Calculated properties

bismuth tantalate (Cmc2_1, orthorhombic) / r²SCAN / ΔEf -2.4 eV/atom
intermetallic Ba2PtBi2 (Imm2, orthorhombic) / r²SCAN / ΔEf -0.9 eV/atom
matlockite-type barium hydride chloride / r2SCAN+D3 / ΔEf -1.9 eV/atom
Pb2Si3O8 (I-43m, cubic) / r²SCAN / ΔEf -2.3 eV/atom
NiTi3S6 (nickel titanium sulfide) (R-3, rhombohedral) / r²SCAN / ΔEf -1.4 eV/atom
Ba3CrN3 (barium chromium nitride) (P6_3/m, hexagonal) / PBE / ΔEf -0.8 eV/atom
K3PS3 (R3m) / r²SCAN / ΔEf -1.1 eV/atom
intermetallic VNiSn (P6_3/mmc, hexagonal) / r²SCAN / ΔEf -0.2 eV/atom
ZnC5 (zinc carbide) (P-3m1, trigonal) / r2SCAN+rVV10 / ΔEf 0.0 eV/atom
Pb2SnBr6 (lead tin bromide) (I4/mmm, tetragonal) / r2SCAN+rVV10 / ΔEf -0.9 eV/atom
YNiGa4Ge2 (R-3m) / r2SCAN+rVV10 / ΔEf -0.4 eV/atom
LiBiOI2 (P4/nmm) / rev-vdW-DF2 / ΔEf -1.1 eV/atom
LuGe2 (lutetium germanide) (Cmcm, orthorhombic) / r²SCAN / ΔEf -0.6 eV/atom
MgAu2SnSe4 (magnesium gold tin selenide) (I-4, tetragonal) / r2SCAN+rVV10 / ΔEf -0.4 eV/atom
KNbO3 (R3m) / r²SCAN / ΔEf -2.0 eV/atom; vs measured: KNbO3 (orthorhombic perovskite, Amm2): formation enthalpy -1336 kJ/mol (powder, 298 K, oxide melt solution calorimetry with thermochemical cycle)
rock-salt PbSe (Fm-3m) / optB88-vdW / ΔEf -0.6 eV/atom; vs measured: formation enthalpy -102.9 kJ/mol, or -0.5332 eV/atom (298 K)
YAlSi (yttrium aluminum silicide) (Cmcm, orthorhombic) / r²SCAN / ΔEf -0.7 eV/atom
BaCl4 (barium chloride) (I4_1/amd, tetragonal) / r2SCAN+rVV10 / ΔEf -1.7 eV/atom
Nb5B8F2 (P-3m1, trigonal) / r²SCAN / ΔEf -1.1 eV/atom
Bi2CaO2F (P-3m1, trigonal) / r2SCAN+rVV10 / ΔEf -2.1 eV/atom
BaHgSe2 (barium mercury selenide) (Cmc2_1, orthorhombic) / vdW-DF-cx / ΔEf -1.2 eV/atom
Sb5Te4 (C2/m, monoclinic), non-spin-polarized / r²SCAN / ΔEf -0.1 eV/atom
LiMg2AlO4 (lithium magnesium aluminum oxide) (Cmmm, orthorhombic) / r²SCAN / ΔEf -3.0 eV/atom
CaGeI4 (P2_1/m, monoclinic) / optB88-vdW / ΔEf -1.0 eV/atom
Rb4CdP2 (rubidium cadmium phosphide) (R-3m, rhombohedral) / r2SCAN+rVV10 / ΔEf -0.4 eV/atom
beryllium molybdate (I-4, tetragonal) / r²SCAN / ΔEf -2.4 eV/atom
HgBO2 (C2, monoclinic) / HSE06 / ΔEf -1.7 eV/atom
Li15Ca5LaF28 (lithium calcium lanthanum fluoride) (P4mm, tetragonal) / r²SCAN / ΔEf -3.6 eV/atom
Pb2SnF6 (lead tin fluoride) (P2_1/m, monoclinic) / r2SCAN+rVV10 / ΔEf -2.5 eV/atom
TaWN (tantalum tungsten nitride) (P4/nmm, tetragonal) / optB86b-vdW / ΔEf -0.8 eV/atom
Os2VGa (Fm-3m) / r²SCAN / ΔEf -0.3 eV/atom
intermetallic PrRhCd2 (Fm-3m, cubic) / r2SCAN+rVV10 / ΔEf -0.2 eV/atom